r²SCAN run on CaIrO3-type Al2O3 (Cmcm, #63) finished: calculated minimum direct energy gap = 5.612 eV; vs expt.: Al2O3 (α, R-3c): band gap = 8.8 eV (direct)
CAM-B3LYP run on monoclinic C12H8AuN5O3 (C2, #5) finished: calculated minimum direct energy gap = 6.015 eV
HSE06 run on monoclinic LiAg2VS3Se (Cm, #8) finished: calculated minimum direct energy gap = 1.709 eV, hole conductivity effective mass (directional harmonic mean) = 0.711 mₑ
AM05 run on orthorhombic K2CuAgHf2S6 (Amm2, #38) finished: calculated minimum direct energy gap = 0.852 eV
B1WC run on orthorhombic ordered Hg0.75Cd0.25S (Amm2, #38) finished: calculated minimum direct energy gap = 0.732 eV
HSE06 run on rhombohedral KHCl2 (R-3m, #166) finished: calculated minimum direct energy gap = 6.762 eV, hole conductivity effective mass (directional harmonic mean) = 1.874 mₑ
HSE06+D3(BJ) run on CdI2-type SnSe2 finished: calculated minimum direct energy gap = 1.880 eV; vs expt.: smallest direct gap = 1.62 eV (optical measurement)
DD-r2SCANH run on CaLa2TiO6 (R-3) finished: calculated minimum direct energy gap = 5.634 eV, median optical transition energy = 10.17 eV
RS-DDH run on CO2-III (Cmce, #64), at p = 2 GPa finished: calculated minimum direct energy gap = 12.07 eV
LDA run on triclinic Y3CuO6 (P-1, #2) finished: calculated minimum direct energy gap = 1.040 eV
HSE06 run on rhombohedral HfSn3S7Se (R3m, #160), -2.4% equibiaxial strain in (0001) finished: calculated minimum direct energy gap = 1.471 eV, hole conductivity effective mass (directional harmonic mean) = 0.765 mₑ, elastic strain energy = 9.404 meV atom⁻¹, mean in-plane stress (negative in compression) = -2.649 GPa
HSE06+D3 run on tetragonal HgI (I4/mmm, #139) finished: calculated minimum direct energy gap = 2.757 eV
HSEsol run on cubic Ca2TiSnO6 (Fm-3m, #225) finished: calculated minimum direct energy gap = 4.859 eV
HSE06+D3 run on C6H2Ga2Cl2O4 (P-1), +0.8% uniaxial strain along [100] finished: calculated minimum direct energy gap = 2.447 eV, elastic strain energy = 0.065 meV atom⁻¹, uniaxial normal stress (compression negative) = -0.061 GPa
HSE06 run on monoclinic Ag2SiSe3 (Cc, #9), at p = 6 GPa finished: calculated minimum direct energy gap = 2.378 eV
HSE06 run on trigonal KMgBiI6 (P312, #149), at p = 3 GPa finished: calculated minimum direct energy gap = 3.467 eV, hole conductivity effective mass (directional harmonic mean) = 1.455 mₑ
DD-r2SCANH run on ilmenite-type MgGeO3 (R-3), +1% uniaxial strain along [0001] finished: calculated minimum direct energy gap = 7.610 eV; vs expt.: unstrained MgGeO3 (Pbca): optical gap = 5.68 eV (polycrystal, 295 K, diffuse reflectance)
evGW0@r2SCAN run on C2H7NS (Cc) finished: calculated minimum direct energy gap = 6.412 eV
HSE06 run on wolframite-type GaTaO4, ε_biax = +3% in the (001) plane, all other strains zero finished: calculated minimum direct energy gap = 5.213 eV, mean in-plane stress (negative in compression) = 13.13 GPa
HSE06+D3 run on tetragonal XeF2 (I4/mmm, #139), uniaxially strained by -0.75% along [001] finished: calculated minimum direct energy gap = 4.838 eV, hole conductivity effective mass (directional harmonic mean) = 1.773 mₑ
HISS run on triclinic C10H16N2O2 (P-1, #2), at p = 1.5 GPa finished: calculated minimum direct energy gap = 4.475 eV
PBE0 run on AgBiSiSe4 (I-4) finished: calculated minimum direct energy gap = 2.601 eV
GLLB-SC run on orthorhombic Mg2MoO5 (Cmcm, #63), at p = 5 GPa finished: calculated minimum direct energy gap = 3.552 eV
HSE06 run on tetragonal Ca4SnTe5 (I4/mmm, #139), at p = 3 GPa finished: calculated minimum direct energy gap = 0.848 eV
HSE06 run on BeZn3S2Se2 (R3m) finished: calculated minimum direct energy gap = 3.052 eV
LDA run on SiO2 (P6222), -0.8% uniaxial strain along [0001] finished: calculated minimum direct energy gap = 5.669 eV; vs expt.: unstrained SiO2 (P42/mnm): optical gap = 8.75 eV (single crystal, 290 K, optical absorption threshold)
MN12-SX run on C4H8N2O4 (C2/m), at 2 GPa finished: calculated minimum direct energy gap = 4.690 eV
PBEsol+D3 run on InAl3PAs3 (Pmm2), -2.4% uniaxial strain along [001] finished: calculated minimum direct energy gap = 1.204 eV
AM05 run on tetragonal SrHfO3 (I4/mcm, #140) finished: calculated minimum direct energy gap = 4.234 eV; vs expt.: SrHfO3 (Pnma): band gap = 6.1 eV (film, spectroscopic ellipsometry)
HSE06 run on trigonal PbSn2Te3 (P-3m1, #164) finished: calculated minimum direct energy gap = 0.524 eV
LDA run on Te2I (C2/m), +6.75% shear strain between [001] and [010] finished: calculated minimum direct energy gap = 0.636 eV
HISS run on monoclinic K2Li2HfSe4 (C2/m, #12) finished: calculated minimum direct energy gap = 2.271 eV, Hill shear modulus = 21.22 GPa, Hill Young's modulus E_H = 52.76 GPa, isotropic Poisson ratio (VRH) = 0.243, aggregate compressional wave velocity V_P = 3.740 km/s, transverse sound velocity v_t of the polycrystalline aggregate = 2.180 km/s